Calculated properties

wurtzite InN, at a pressure of 1.5 GPa by HSEsol -> theoretical min. direct gap 0.723 eV [observed: InN (P63mc) at ambient pressure: band gap = 0.7 eV (approximate)]
rutile SnO2 by GW (G₀W₀@PBE) -> theoretical Eg 2.4 eV [observed: band gap = 3.5 eV (rutile)]
Pt7Cu (Fm-3m) by DFT-PBE -> ΔEf -0.1 eV per atom
zinc-blende CdTe (F-43m) by DFT-PBEsol -> lattice parameter a 6.493 Å, calculated density 5.824 g/cc, average nearest-neighbor distance ⟨dNN⟩ 2.812 Å [observed: a = 6.477 Å (sphalerite, 298 K), density = 5.86 g/cm³ (300 K)]
oldhamite (CaS) by DFT-r2SCAN -> hole effective mass (harmonic mean over directions) 0.531 mₑ
CdGeN2 (R-3m) by PET-MAD-S 1.6 (machine-learned potential) -> c44 51.51 GPa, ν (Hill average) 0.315, polycrystalline P-wave velocity 6.171 km s⁻¹, transverse sound velocity vt of the polycrystalline aggregate 3.205 km s⁻¹, ΘD (elastic) 481.3 K
bcc Na, at a pressure of 4 GPa by DFT-PBEsol -> electron-phonon interaction constant lambda 0.090, electron mean free path (EMFP) at 300 K 83.31 nm [observed: Na (Im-3m) at ambient pressure: electron–phonon coupling constant = 0.16 (empirical, from tunnelling, Tc and specific heat)]
ScAl2N3 (P3m1) by DFT-PBEsol -> Hill-averaged shear modulus GH 60.45 GPa, E_Hill 162.8 GPa, c11 307.8 GPa, c12 115.6 GPa, c13 92.36 GPa
rutile GeO2 (P42/mnm), +3% biaxial strain in the (001) plane by MACE-MPA-0 (machine-learned potential) -> volume per atom 10 Å³/atom [observed: unstrained GeO2 (P42/mnm): volume = 9.22 Å³/atom (diffraction)]
zinc-blende AlAs (F-43m), under uniaxial strain of -2% in the [111] direction by PET-OMat-S (machine-learned potential) -> volume per atom 23 Å³/atom [observed: unstrained AlAs (F-43m): volume = 22.67 Å³/atom (diffraction)]
ordered Sn0.5Ge0.5 (Pmma) by DFT-r2SCAN (remark: doubtful) -> electronic DOS in a window of about ±0.2 eV centered on the Fermi energy 0.060 states/eV per atom
Ru2GeHf (P4/mmm) by DFT-r2SCAN -> lowest optical phonon frequency at Γ (imaginary shown as negative) 122.5 cm^-1, ρab (phonon-limited, 300 K) 22.81 μΩ·cm, phonon-induced electrical resistivity in the c direction at 300 K 116.7 μΩ·cm, electron-phonon interaction constant lambda 0.367, electron mean free path (EMFP) at 300 K 14.21 nm